Task: estimate the DFT (PBEsol) result for scandium indium nitride (Sc$_4$In$_3$N$_7$) (I4/mmm) (-0.5% biaxial strain in the (001) plane).
Answer: average volume per atom 11.7 Å3/atom

Task: estimate the hybrid DFT (HSE06) result for pyrite-type SiN$_2$ (+1.2% uniaxial strain along [001]).
Answer: average volume per atom 7.3 Å3/atom

Task: estimate the TM result for cadmium aluminum fluoride (CdAlF$_5$) (Immm).
Answer: average volume per atom 13.1 Å3/atom

Q: What does PET-OMat-S (machine-learned potential) give for Fe4Pt3Mn (Pmmm)?
A: The average volume per atom is 13.1 Å3/atom.

Q: What does hybrid DFT (HSE06) give for Cd2SnSe3S (Cm) (Cm order with 67% unlike pairs)?
A: The average volume per atom is 29.6 Å3/atom.

Q: What does DFT (PBEsol) give for PbZn2O3 (Immm)?
A: The average volume per atom is 12.5 Å3/atom.

Task: estimate the rev-vdW-DF2 result for SnPt3S4Se4 (P3m1) (at 2 GPa).
Answer: average volume per atom 19.7 Å3/atom

Task: estimate the DFT (PBEsol) result for barium strontium yttrium oxide (BaSrY$_2$O$_5$) (P-1) (P-1 order with 100% unlike pairs).
Answer: average volume per atom 16.3 Å3/atom

Task: estimate the r²SCAN+D3(BJ) result for Hf$_2$Pt$_2$S$_3$Se$_5$ (P3m1) (-2% uniaxial strain along [1-100]).
Answer: average volume per atom 22.2 Å3/atom

Q: What does hybrid DFT (HSE06) give for MnCo2Ga3 (P4/mmm) (remark: doubtful)?
A: The average volume per atom is 13.3 Å3/atom.

Q: What does DFT (r2SCAN) give for rubidium strontium antimonide (RbSrSb) (P6$_3$/mmc)?
A: The average volume per atom is 37.2 Å3/atom.

Task: estimate the DFT (PBEsol) result for lead titanium tin oxide (Pb$_2$TiSnO$_6$) (Fm-3m).
Answer: average volume per atom 12.8 Å3/atom

Task: estimate the SevenNet-l3i5 (machine-learned potential) result for BaLaCuS$_2$Se (Cmcm) (+3% biaxial strain in the (100) plane).
Answer: average volume per atom 28.2 Å3/atom

Task: estimate the PET-MAD-S 1.6 (machine-learned potential) result for SnC$_{14}$Si (R3m).
Answer: average volume per atom 7.4 Å3/atom

Q: What does hybrid DFT (HSE06) give for Yb$_4$As$_2$O (I4/mmm)?
A: The average volume per atom is 21.7 Å3/atom.

Q: What does PET-OMat-S (machine-learned potential) give for magnesium vanadium oxide (MgV$_2$O$_4$) (R3m) (remark: not the ground state)?
A: The average volume per atom is 11.2 Å3/atom.
Experimentally, MgV2O4 (Fd-3m) has a volume of 10.66 Å³/atom (diffraction).